Simulation summary

According to SevenNet-0 (machine-learned potential), monoclinic LaYGeO5 [Pc] has a shear modulus (Hill average) of 30.91 GPa, a Young's modulus (Hill average) of 81.27 GPa and a Poisson's ratio (Hill average) of 0.315. According to SevenNet-0 (machine-learned potential), monoclinic InGa2AlO6 [Cm] has a shear modulus (Hill average) of 57.26 GPa, a Young's modulus (Hill average) of 151.8 GPa, a highest zone-centre vibration of the computed cell of 696.6 cm⁻¹, a Poisson's ratio (Hill average) of 0.326, a longitudinal speed of sound in a polycrystal of 6.367 km/s and a transverse speed of sound in a polycrystal of 3.238 km/s. At the SevenNet-0 (machine-learned potential) level, rhombohedral MnNi3Ti2O8 [R-3m] shows a shear modulus (Hill average) of 53.40 GPa, a Young's modulus (Hill average) of 143.1 GPa, a highest zone-centre vibration of the computed cell of 699.6 cm⁻¹, an energy of mixing from Ni2TiO4 and Mn2TiO4 in the Fd-3m structure of 8.456 meV/atom, a Poisson's ratio (Hill average) of 0.340 and a longitudinal speed of sound in a polycrystal of 6.689 km/s. According to PBE, CuAu-ordered Ga2SbAs [P-4m2] has a shear modulus (Hill average) of 33.14 GPa, a Young's modulus (Hill average) of 81.81 GPa and an energy of mixing from GaSb and GaAs in the F-43m structure of 30.56 meV/atom. According to PET-MAD-S 1.6 (machine-learned potential), cubic CsKPdF6 [F-43m] has a shear modulus (Hill average) of 5.79 GPa, a Young's modulus (Hill average) of 15.84 GPa, a highest zone-centre vibration of the computed cell of 589.0 cm⁻¹, a Poisson's ratio (Hill average) of 0.367, a longitudinal speed of sound in a polycrystal of 2.628 km/s and a transverse speed of sound in a polycrystal of 1.203 km/s. According to PET-OMAD-S (machine-learned potential), monoclinic GeSn3Si2N8 [Pm] has a shear modulus (Hill average) of 29.25 GPa, a Young's modulus (Hill average) of 82.22 GPa, a highest zone-centre vibration of the computed cell of 942.6 cm⁻¹, an energy of mixing from GeSi5N8 and GeSn5N8 in the Pm structure of 65.17 meV/atom, a Poisson's ratio (Hill average) of 0.406 and a Vickers hardness (empirical estimate) of 4.416 GPa. At the MACE-MPA-0 (machine-learned potential) level, orthorhombic TiWO5 [Pmn2_1] shows a shear modulus (Hill average) of 59.46 GPa and a Young's modulus (Hill average) of 157.1 GPa. According to PET-OMAD-S (machine-learned potential), Mo2WO9 [P-3m1] has a shear modulus (Hill average) of 117.6 GPa, a Young's modulus (Hill average) of 299.7 GPa, a highest zone-centre vibration of the computed cell of 995.5 cm⁻¹, a Poisson's ratio (Hill average) of 0.274, a longitudinal speed of sound in a polycrystal of 8.480 km/s and a transverse speed of sound in a polycrystal of 4.729 km/s. According to Stillinger-Weber (force field), hexagonal Hg2SSe [P6_3mc] has a shear modulus (Hill average) of 21.30 GPa, a Young's modulus (Hill average) of 57.09 GPa, an elastic constant C11 of 89.76 GPa, an elastic constant C12 of 46.87 GPa, an elastic constant C13 of 42.13 GPa and an elastic constant C33 of 93.58 GPa. At the MACE-MPA-0 (machine-learned potential) level, BaAg2Ga [R-3m] shows a shear modulus (Hill average) of 16.38 GPa, a Young's modulus (Hill average) of 42.24 GPa, an elastic constant C11 of 72.31 GPa, an elastic constant C12 of 30.56 GPa, an elastic constant C13 of 13.90 GPa and an elastic constant C33 of 49.68 GPa. At the PET-MAD-S 1.6 (machine-learned potential) level, Zn5SeTe4 [R3m] shows a shear modulus (Hill average) of 24.85 GPa, a Young's modulus (Hill average) of 63.74 GPa, an elastic constant C11 of 86.75 GPa, an elastic constant C12 of 31.53 GPa, an elastic constant C13 of 27.42 GPa and an elastic constant C33 of 93.87 GPa. According to SevenNet-l3i5 (machine-learned potential), monoclinic IrCoSi2 [P2_1] has a shear modulus (Hill average) of 54.16 GPa, a Young's modulus (Hill average) of 150.8 GPa, a Poisson's ratio (Hill average) of 0.393, a longitudinal speed of sound in a polycrystal of 5.441 km/s, a transverse speed of sound in a polycrystal of 2.288 km/s and an elastic Debye temperature of 333.4 K. According to PET-OMat-S (machine-learned potential), orthorhombic TiNbMn3Fe [Cmc2_1] has a shear modulus (Hill average) of 62.35 GPa, a Young's modulus (Hill average) of 167.2 GPa, a highest zone-centre vibration of the computed cell of 329.1 cm⁻¹ and an energy of mixing from TiNbFe4 and TiNbMn4 in the P63mc structure of 8.664 meV/atom. When Ge3N4 (Fd-3m) is measured, the shear modulus is 188 GPa (laser ultrasonics). According to PBEsol, β-Ge3N4 [P6_3/m] has a shear modulus (Hill average) of 79.68 GPa, a Young's modulus (Hill average) of 209.3 GPa, an elastic constant C11 of 295.2 GPa, an elastic constant C12 of 155.6 GPa, an elastic constant C13 of 94.11 GPa and an elastic constant C33 of 407.8 GPa. According to r²SCAN, Sn4S5Se3 [R3m] has a shear modulus (Hill average) of 27.19 GPa, a Young's modulus (Hill average) of 67.12 GPa, an elastic constant C11 of 85.44 GPa, an elastic constant C12 of 25.03 GPa, an elastic constant C13 of 17.91 GPa and an elastic constant C33 of 86.34 GPa. According to PET-OMat-S (machine-learned potential), monoclinic SnGe4C [Cm] has a shear modulus (Hill average) of 37.45 GPa, a Young's modulus (Hill average) of 93.69 GPa, a Poisson's ratio (Hill average) of 0.251, a Vickers hardness (empirical estimate) of 5.654 GPa, a longitudinal speed of sound in a polycrystal of 4.563 km/s and a transverse speed of sound in a polycrystal of 2.631 km/s.